Calculated properties

orthorhombic NiGe(011) slab by r2SCAN meta-GGA (remark: on (011), O next to Ge, H to Ni) → barrier to splitting adsorbed H2O in r2SCAN 0.83 eV, barrier to splitting gaseous H2O in r2SCAN 0.58 eV, energy of H2O's fragments side by side in r2SCAN -0.45 eV, transition-state energy for splitting H2O in r2SCAN 0.585 eV
Ta4Ga2C (Pbam), (110) surface by r2SCAN meta-GGA → surface energy 2.32 J/m²
LaYMg$_6$ (R$\bar{3}$m, #166) by r2SCAN meta-GGA → net magnetic moment 0.00 μB per atom
Sc3Si2 (P4/mbm), (211) surface by RPBE → adsorption energy of N by RPBE -2.74 eV
MgCd$_3$Te$_4$ (P$\bar{4}$m2, #115) by r2SCAN+rVV10 → density 5.28 g/cm³, energy above competing phases 2 meV/atom, cohesive energy 2.62 eV/atom
GdSbTe$_3$ (R3m, #160) by r2SCAN+rVV10 → exfoliation energy 23.2 meV/Å²
perovskite GdMnO$_3$ by r2SCAN meta-GGA → volume 11.6 Å³ per atom [experimental value: volume = 11.59 Å³/atom (diffraction)]
Al$_4$SbAs$_3$ (P$\bar{4}$3m, #215), substitutional Te impurity at the As site by a hydrogen-like model (on r2SCAN+rVV10's band mass) (remark: a hydrogen-like estimate) → defect's donor level by HSE06, below the conduction-band bottom 0.03 eV, defect's deepest level by HSE06, from the nearer band edge 0.03 eV
CoTh3Te2 (Cmcm) by r2SCAN meta-GGA (remark: the magnetic order is undecided) → largest atomic moment 0.12 μB, magnetisation 0.00 T, size of the spin polarisation at Fermi level 0.00 %, lead of parallel spins over the best other order -2 meV per magnetic atom
CuZr$_4$Te$_8$ (F$\bar{4}$3m, #216) by r2SCAN meta-GGA → density 6.08 g/cm³, energy above competing phases 35 meV/atom, cohesive energy 4.40 eV/atom, states at Fermi level 0.36 per eV per atom
La$_5$Ge$_4$(010) slab (Pnma, #62) by r2SCAN+rVV10 → work function 4.03 eV
Ti$_6$N (P$\bar{3}$1m, #162) by r2SCAN+rVV10 → density 4.68 g/cm³, energy above competing phases 24 meV/atom, cohesive energy 5.52 eV/atom, states at Fermi level 0.75 per eV per atom
Ti4NH (P-3m1) by r2SCAN meta-GGA → formation energy -0.79 eV per atom
Hf$_2$MoAl (P4/mmm, #123) by r2SCAN meta-GGA → volume 18.6 Å³ per atom
AlVO$_3$ (R$\bar{3}$, #148) by r2SCAN+U+rVV10 (remark: the magnetic order is undecided) → net magnetic moment 0.00 μB per atom
CrOCl (Pmmn, #59) by r2SCAN+rVV10 (remark: the magnetic order is undecided) → net magnetic moment 1.00 μB per atom
LaRuSi$_2$ (P2$_1$/m, #11) by r2SCAN meta-GGA → net magnetic moment 0.00 μB per atom
Ti$_2$ON$_2$(011) slab (P1, #1) by HSE06, as a correction to r2SCAN (remark: about 0.9 eV less on a face of like energy; a learned potential puts a cut that couldn't be used 0.44 J/m² lower) → electron affinity by HSE06 4.46 eV, ionisation energy by HSE06 at the most stable face 6.59 eV
Sc$_2$TcSi$_2$ (P4/mbm, #127) by r2SCAN meta-GGA → density 4.87 g/cm³, energy above competing phases 2 meV/atom, cohesive energy 5.55 eV/atom, states at Fermi level 0.46 per eV per atom
Na$_2$CuF$_4$ (P2$_1$/c, #14) by r2SCAN+U+rVV10 → shear modulus 29 GPa, Young's modulus 75 GPa
ZrVTc (Imma) by r2SCAN meta-GGA → formation energy -0.36 eV per atom
Sr$_3$WO$_6$ (R$\bar{3}$, #148) by r2SCAN meta-GGA → bulk modulus 103 GPa
Hf2InN (P63/mmc) by DFT-LDA → bulk modulus 168 GPa
Ti4ZnN2 (Cmcm), neutral N vacancy, N-rich by r2SCAN meta-GGA → formation energy 4.68 eV